| crystal | symmetry | system | theory | remark | result | observed |
|---|---|---|---|---|---|---|
| monoclinic calcium cadmium oxide (Ca<sub>5</sub>CdO<sub>6</sub>) | Cm | uniaxial [100] strain of -0.75% | PBE | - | calculated smallest direct gap 2.537 eV | - |
| wurtzite GaN | P6<sub>3</sub>mc | +5.4% shear, axes [0001] and [11-20] | Tersoff (force field) | - | energy relative to the unstrained cell 8.485 meV/atom; shear stress 4.474 GPa | - |
| KMgAs | P4/nmm | - | PBEsol | - | lowest optical phonon at the zone centre (negative if imaginary) 100.5 cm⁻¹ | - |
| MoSSe | - | sheet, +2% uniaxial strain in its plane, at right angles to a shortest lattice vector | PBEsol | doubtful | electron affinity 4.48 eV | - |
| Al<sub>4</sub>Te<sub>2</sub>SeS | - | nanosheet | PBEsol | doubtful | electron affinity 3.84 eV | - |
| tetragonal lithium lead titanium hydride (LiPbTiH<sub>6</sub>) | P4/nmm | - | PET-OMat-S (machine-learned potential) | - | volume 11.6 Å³ per atom | - |
| AgCu7O4 | R-3m | - | MACE-MPA-0 (machine-learned potential) | doubtful: it relaxed to a cell whose proportions differ from the given one's by over 8% | bulk modulus 95 GPa | - |
| tetragonal strontium titanium niobium oxide (Sr<sub>2</sub>TiNbO<sub>6</sub>) | P4/mmm | (001)-plane biaxial strain: +3% | r2SCAN | - | calculated band gap 0.00 eV | - |
| Ruddlesden-Popper SnSr<sub>2</sub>O<sub>4</sub> | I4/mmm | (110)-plane biaxial strain: +1.6% | r2SCAN | - | mean electron effective mass 0.36 electron masses | - |
| tetragonal magnesium cadmium zinc sulfide (Mg<sub>2</sub>CdZnS<sub>4</sub>) | P4mm | - | HSE06@PBE | - | calculated band gap 1.47 eV | - |
| Mo | Im-3m | +1.2% uniaxial strain along [111] | EAM (force field) | - | volume 15.7 Å³ per atom | unstrained Mo (Im-3m): volume = 15.58 Å³/atom (diffraction) |
| tetragonal strontium zirconium niobium oxide (Sr<sub>2</sub>ZrNbO<sub>6</sub>) | P4/mmm | - | PET-OMat-S (machine-learned potential) | - | elastic constant C44 55.45 GPa | - |
| Ga4SbAs3 | P-43m | -1.5% uniaxial strain along [110] | PET-OMAD-S (machine-learned potential) | - | energy relative to the unstrained cell 1.637 meV/atom; uniaxial stress, positive in tension -1.455 GPa | - |
| trigonal ordered Hg<sub>0.25</sub>Zn<sub>0.75</sub>S | P3m1 | +3.38% shear, axes [1-100] and [11-20] | PBEsol | - | hole mass (harmonic mean over directions) 0.478 m_e; energy relative to the unstrained cell 1.923 meV/atom; shear stress 0.882 GPa | - |
| zincblende Si<sub>0.5</sub>Ge<sub>0.5</sub> | - | - | PBE | - | bulk modulus 75 GPa | - |
| rhombohedral ordered PbS<sub>0.5</sub>Se<sub>0.5</sub> | R-3m | - | r2SCAN | - | volume 28.0 Å³ per atom | - |
| monoclinic As<sub>5</sub>SbSe<sub>4</sub>Te<sub>5</sub> | Cm | - | LDA | - | density 6.274 g/cm³; mean distance to the nearest neighbour 2.711 Å; lattice constant a 20.49 Å; lattice constant b 3.939 Å; lattice constant c 10.45 Å; β of the conventional cell 114.5 ° | - |
| monoclinic IrPt<sub>3</sub>Ge<sub>2</sub>Si<sub>2</sub> | Pm | (010)-plane biaxial strain: +3% | PET-MAD-S 1.6 (machine-learned potential) | - | volume 15.9 Å³ per atom | - |
| InGa3Se3S | P3m1 | +4.5% uniaxial strain along [1-100] | PBE+D3(BJ) | - | volume 25.3 Å³ per atom | - |
| tetragonal Tl2CsScF6 | I4/m | at p = 4 GPa | PBEsol | - | volume 18.1 Å³ per atom | - |
| rhombohedral barium scandium tin oxide (BaSc<sub>2</sub>SnO<sub>6</sub>) | R32 | - | r2SCAN | - | mean electron effective mass 0.45 electron masses | - |
| rhombohedral ordered Ge<sub>0.75</sub>Si<sub>0.25</sub> | R3m | (11-20)-plane biaxial strain: -2.4% | GFN1-xTB (tight binding) | - | energy relative to the unstrained cell 12.01 meV/atom; mean in-plane stress, positive in tension -3.300 GPa | - |
| cubic intermetallic MgAl | Fd-3m | - | r2SCAN | - | volume 18.7 Å³ per atom | - |
| K5AuO2I2 | Pbam | at 1 GPa | PBE0 | - | calculated band gap 4.37 eV | - |
| LiAuSb | P4/nmm | -1% biaxial strain in the (100) plane | r2SCAN | - | volume 22.1 Å³ per atom | - |
| cubic niobium nitride (NbN) | Fm-3m | with the lattice vectors of ZrN | AM05 | - | density of states at the Fermi level 0.567 states/eV per atom; shear modulus (Hill average) 91.81 GPa; Young's modulus (Hill average) 237.0 GPa; elastic constant C11 377.1 GPa; elastic constant C12 94.73 GPa; elastic constant C44 68.35 GPa | unstrained NbN (Fm-3m): shear modulus = 165 GPa (Voigt average of elastic constants measured by neutron scattering), C11 = 608 GPa (295 K, neutron scattering), C12 = 134 GPa (295 K, neutron scattering), C44 = 117 GPa (295 K, neutron scattering); unstrained NbN (cubic, Fm-3m): Young's modulus = 360 GPa (298 K) |
| LuAuAl | F-43m | - | PBE | - | lattice constant a 6.518 Å; density 9.571 g/cm³; mean distance to the nearest neighbour 2.822 Å | - |
| monoclinic RuSTe | Cm | (001)-plane biaxial strain: +2% | PBEsol | - | density of states within about 0.2 eV of the Fermi level 0.579 states/eV per atom; energy relative to the unstrained cell 9.578 meV/atom; mean in-plane stress, positive in tension 3.888 GPa | - |
| rhombohedral copper indium oxide (CuInO<sub>2</sub>) | R3m | - | SevenNet-l3i5 (machine-learned potential) | without LO-TO splitting | highest zone-center phonon frequency 422 cm⁻¹ | CuInO2 (3-layer polytype, R-3m): highest zone-centre phonon = 678 cm⁻¹ (powder, Raman) |
| GeS | - | sheet | WC | - | hole mass (harmonic mean over directions) 0.188 m_e | - |
| ScGaN2 | P4/mmm | - | PBE | - | volume 10.9 Å³ per atom | - |
| monoclinic Y<sub>6</sub>ZnSiN<sub>8</sub> | Pm | - | MACE-MPA-0+D3(BJ) (machine-learned potential) | - | lowest optical phonon at the zone centre (negative if imaginary) -166.3 cm⁻¹ | - |